Simulation summary

KInSe2 in C2/c; B3LYP; cell volume per atom: 34.2 Å3/atom; vs measured: volume = 31.17 Å³/atom (diffraction)